Calculated properties

Formula & Space group & System & Theory & Remark & Result & experiment \\
\hline
tetragonal Cu₂CrS₄ & #111 & - & r2SCAN+rVV10 & - & a 5.207 Å; c 5.124 Å; ρ_calc 3.673 g/cm^3; mean distance to the closest neighbouring atom 2.160 Å; minimum first-shell coordination distance d_min of Cr 2.125 Å; d_max from Cr to its first coordination shell 2.125 Å & - \\
monoclinic AuTlI₄ & #12 & - & r2SCAN+rVV10 & - & a 8.090 Å; b 13.94 Å; c 4.411 Å; ρ_calc 6.421 g/cm^3; mean distance to the closest neighbouring atom 2.807 Å; mean nearest-neighbor distance d_NN(I) 2.655 Å & - \\
Ga2AlN2P & Imm2 & - & PBEsol & - & a 3.385 Å; b 10.14 Å; c 4.782 Å; ρ_calc 4.560 g/cm^3; mean distance to the closest neighbouring atom 1.991 Å; minimum first-shell coordination distance d_min of P 2.284 Å & - \\
monoclinic Ca₂PbBr₆ & #12 & +2.4% biaxial strain in the (001) plane & r2SCAN+D3(BJ) & - & a 18.03 Å; b 4.392 Å; c 7.904 Å; ρ_calc 4.101 g/cm^3; mean distance to the closest neighbouring atom 2.923 Å; minimum first-shell coordination distance d_min of Br 2.903 Å & - \\
monoclinic ordered Sc₀.₅Ga₀.₅N & #8 & -1% uniaxial strain along [010] & HSE06 & - & a 11.44 Å; b 3.350 Å; c 6.084 Å; ρ_calc 4.764 g/cm^3; mean distance to the closest neighbouring atom 1.974 Å; minimum first-shell coordination distance d_min of Sc 2.043 Å & - \\
monoclinic ordered In₀.₅Ga₀.₅S & #15 & - & PBEsol & - & a 9.791 Å; b 7.958 Å; c 5.983 Å; ρ_calc 4.436 g/cm^3; mean distance to the closest neighbouring atom 2.454 Å; conventional unit cell angle β 127.0 ° & - \\
HfO2 & Pca21 & - & r2SCAN & - & a 5.247 Å; b 5.030 Å; c 5.059 Å; ρ_calc 10.47 g/cm^3; mean distance to the closest neighbouring atom 2.060 Å; shortest interatomic distance involving Hf 2.032 Å & HfO2 (phase not stated): density 10.2 g/cm³ \\
ZrCoNi4 & F-43m & at 2.5 GPa & r2SCAN & - & a 6.644 Å; ρ_calc 8.719 g/cm^3; mean distance to the closest neighbouring atom 2.470 Å; mean distance d_avg of the 16 nearest atoms from the Co site 2.783 Å & - \\
rhombohedral hafnium diselenide & #166 & - & HSE06+D3 & - & a 3.737 Å; c 19.47 Å; ρ_calc 7.118 g/cm^3; mean distance to the closest neighbouring atom 2.660 Å; minimum first-shell coordination distance d_min of Se 2.660 Å; d_max from Se to its first coordination shell 2.660 Å & HfSe2 (P-3m1): density 7.46 g/cm³ \\
CuPt-ordered GaP₀.₅As₀.₅ & #160 & - & r2SCAN & - & a 3.929 Å; c 19.26 Å; ρ_calc 4.748 g/cm^3; mean distance to the closest neighbouring atom 2.384 Å & - \\
orthorhombic ScGaAlN₃ & #44 & - & r2SCAN & - & a 3.004 Å; b 4.352 Å; c 8.984 Å; ρ_calc 5.194 g/cm^3; mean distance to the closest neighbouring atom 2.069 Å; minimum first-shell coordination distance d_min of N 2.029 Å & - \\
orthorhombic SrYAgSe₃ & #63 & - & r2SCAN & - & a 4.182 Å; b 13.82 Å; c 10.71 Å; ρ_calc 5.596 g/cm^3; mean distance to the closest neighbouring atom 2.743 Å & - \\
trigonal MgHg₂Zn₃Te₆ & #156 & - & r2SCAN & - & a 4.458 Å; c 22.10 Å; ρ_calc 6.056 g/cm^3; mean distance to the closest neighbouring atom 2.706 Å & - \\
cubic Mn₂CoIn & #216 & - & r2SCAN & not the ground state & a 6.171 Å; ρ_calc 8.018 g/cm^3; mean distance to the closest neighbouring atom 2.672 Å & a = 6.142 Å (polycrystal, powder XRD) \\
monoclinic POFCl₂ & #14 & at 4 GPa & r2SCAN+D3(BJ) & - & a 8.482 Å; b 5.371 Å; c 8.389 Å; ρ_calc 2.644 g/cm^3; mean distance to the closest neighbouring atom 1.674 Å; minimum first-shell coordination distance d_min of P 1.454 Å & - \\
monoclinic CaPb₂WO₆ & #12 & - & HSE06 & - & a 9.900 Å; b 5.786 Å; c 6.010 Å; ρ_calc 8.562 g/cm^3; mean distance to the closest neighbouring atom 2.071 Å; conventional unit cell angle β 124.2 ° & - \\
tetragonal SrTiO3 & I4/mcm & - & r2SCAN & - & a 5.518 Å; c 7.827 Å; ρ_calc 5.114 g/cm^3; mean distance to the closest neighbouring atom 2.099 Å; minimum first-shell coordination distance d_min of Sr 2.672 Å; d_max from Sr to its first coordination shell 2.858 Å & a = 5.507, c = 7.796 Å (50 K); SrTiO3 (perovskite, cubic, Pm-3m): density 5.116 g/cm³ (298 K, X-ray) \\
1T-NbTe2 & P-3m1 & - & r2SCAN+D3(BJ) & - & a 3.688 Å; c 6.853 Å; ρ_calc 7.161 g/cm^3; mean distance to the closest neighbouring atom 2.796 Å; minimum first-shell coordination distance d_min of Nb 2.796 Å; d_max from Nb to its first coordination shell 2.796 Å & NbTe2 (P-3m1): a = 3.66 Å (nanostructure); NbTe2 (hexagonal): density 7.6 g/cm³ (298 K) \\
Ga5N2As2Sb & R3m & +2% biaxial strain in the (0001) plane & r2SCAN & - & a 3.828 Å; c 46.43 Å; ρ_calc 5.481 g/cm^3; mean distance to the closest neighbouring atom 2.196 Å; minimum first-shell coordination distance d_min of As 2.380 Å; d_max from As to its first coordination shell 2.469 Å & - \\
cubic SrCaAuBi & #216 & - & r2SCAN & - & a 7.786 Å; ρ_calc 7.511 g/cm^3; mean distance to the closest neighbouring atom 3.371 Å & - \\
orthorhombic tantalum pentoxide & #65 & - & r2SCAN & - & a 3.838 Å; b 13.03 Å; c 3.858 Å; ρ_calc 7.604 g/cm^3; mean distance to the closest neighbouring atom 1.933 Å; minimum first-shell coordination distance d_min of O 1.899 Å & Ta2O5 (orthorhombic): density 8.02 g/cm³ (theoretical density) \\
orthorhombic LaCuSi₃ & #42 & - & r2SCAN & doubtful: the k-mesh, or the interpolation on it, may be too coarse & a 6.147 Å; b 6.210 Å & - \\
orthorhombic ordered Cs₀.₇₅Rb₀.₂₅Br & #65 & +2% uniaxial strain along [001] & r2SCAN & - & a 10.09 Å; b 14.43 Å; c 5.206 Å; ρ_calc 3.523 g/cm^3; mean distance to the closest neighbouring atom 3.576 Å; minimum first-shell coordination distance d_min of Cs 3.610 Å & - \\
Ba2Er2O5 & C2/m & +1.5% biaxial strain in the (010) plane & PBEsol & - & a 12.36 Å; b 4.169 Å; c 7.092 Å; ρ_calc 7.509 g/cm^3; mean distance to the closest neighbouring atom 2.324 Å; minimum first-shell coordination distance d_min of O 2.186 Å & - \\
trigonal Ga₂Al₂N₃As & #156 & at 20 GPa & r2SCAN & - & a 3.177 Å; c 10.83 Å; ρ_calc 5.444 g/cm^3; mean distance to the closest neighbouring atom 1.932 Å; minimum first-shell coordination distance d_min of Al 1.853 Å; d_max from Al to its first coordination shell 1.895 Å & - \\
rhombohedral ThOsH₆ & #166 & at 6 GPa & r2SCAN & - & a 4.484 Å; c 11.36 Å; ρ_calc 10.79 g/cm^3; mean distance to the closest neighbouring atom 1.775 Å; minimum first-shell coordination distance d_min of H 1.677 Å; d_max from H to its first coordination shell 1.677 Å & - \\
orthorhombic BaCu₃O₄ & #65 & +1.5% uniaxial strain along [001] & r2SCAN & - & a 5.502 Å; b 10.96 Å; c 4.013 Å; ρ_calc 5.381 g/cm^3; mean distance to the closest neighbouring atom 2.031 Å; minimum first-shell coordination distance d_min of Cu 1.915 Å & BaCu3O4 (Cmmm): a = 5.5, b = 10.98, c = 3.92 Å (diffraction, on the paper's own axes) \\
magnesium aluminate spinel & #227 & +2.4% uniaxial strain along [111] & r2SCAN & - & a 8.126 Å; ρ_calc 3.524 g/cm^3; mean distance to the closest neighbouring atom 1.927 Å; minimum first-shell coordination distance d_min of Al 1.915 Å; d_max from Al to its first coordination shell 1.933 Å; strain averaged over the two transverse directions -0.438 % & unstrained MgAl2O4 (spinel, Fd-3m): a = 8.083 Å (quenched from 1073 K, X-ray diffraction), density 3.58 g/cm³ \\
SrCaNI & P-3m1 & - & r2SCAN & - & a 3.912 Å; c 15.05 Å; ρ_calc 4.472 g/cm^3; mean distance to the closest neighbouring atom 2.765 Å & - \\
rhombohedral MgSe₂ & #166 & +1.2% biaxial strain in the (0001) plane & HSE06 & - & a 4.234 Å; c 14.65 Å; ρ_calc 3.991 g/cm^3; mean distance to the closest neighbouring atom 2.494 Å; minimum first-shell coordination distance d_min of Se 2.366 Å; d_max from Se to its first coordination shell 2.366 Å & - \\
tetragonal Al₃NAs₂ & #119 & - & r2SCAN & - & a 3.726 Å; c 15.31 Å; ρ_calc 3.825 g/cm^3; mean distance to the closest neighbouring atom 2.213 Å; minimum first-shell coordination distance d_min of N 2.039 Å; d_max from N to its first coordination shell 2.039 Å & - \\
rhombohedral KYS₂ & #166 & - & PBEsol & - & a 3.995 Å; ρ_calc 3.186 g/cm^3; mean distance to the closest neighbouring atom 2.841 Å; average distance between Y and its 6 nearest neighbours 2.738 Å & a = 4.022, c = 21.884 Å (293 K, diffraction) \\